First-principles data

At the LDA level, rock-salt TiC (Fm-3m) shows a DOS near E$_{F}$ (about ±0.4 eV) of 0.155 states/eV per atom.
According to LDA, face-centered cubic zirconium has an atomic volume of 21.7 Å³/atom. Experiment gives Zr (Im-3m) a volume of 23.72 Å³/atom (diffraction).
According to r²SCAN, ScAgS2 (P3m1) has an E$_{form}$ of -1.43 eV atom⁻¹.
At the PET-OMAD-S (machine-learned potential) level, CaCl2-type CaBr2 (Pnnm) (remark: without LO-TO splitting) shows a top zone-centre optical mode of 206 cm⁻¹.
At the GW (G0W0 from PBEsol) level, CuScS$_{2}$ (P3m1) shows a computed direct band gap of 2.606 eV. When it is measured, the smallest direct gap is 2.3 eV (optical absorption).
According to PBEsol, LaZn (Pm-3m) has a bulk modulus of 53 GPa.
At the PBEsol level, AlB2-type HfB2 (P6/mmm) shows an atomic volume of 9.7 Å³/atom. In experiments on it, the volume is 9.90 Å³/atom (diffraction).
At the PBE level, AgLaSb$_{2}$ (P4/nmm) shows an atomic volume of 26.8 Å³/atom.
According to LDA, fergusonite LaNbO4 (C2/c) has an E$_{form}$ of -3.51 eV atom⁻¹.
At the PBEsol level, Hf2CuAl (P4/mmm) (on the lattice of Ti2CuAl) shows an average nearest-neighbor distance ⟨d$_{NN}$⟩ of 2.700 Å and an average nearest-neighbor distance at the 12-coordinate Hf site of 2.753 Å.
At the PBEsol level, AlGa$_{2}$N$_{3}$ (I$\bar{4}$m2) (+1% biaxial strain in the (001) plane) shows an atomic volume of 11.2 Å³/atom.
At the PET-OMat-S (machine-learned potential) level, cubic sodium tetraselenoantimonate (I$\bar{4}$3m) (+0.5% biaxial strain in the (001) plane) shows an atomic volume of 27.2 Å³/atom. As measured, unstrained Na3SbSe4 (I-43m) has a volume of 26.38 Å³/atom (diffraction).